crystal & symmetry & experiment & functional & average volume per atom [Å^3/atom] \\
\hline
hexagonal LaF₃ & P6₃/mmc & volume = 13.70 Å³/atom (diffraction) & r²SCAN & 13.7 \\
Pd6CuAu & P2/m & - & r²SCAN & 14.9 \\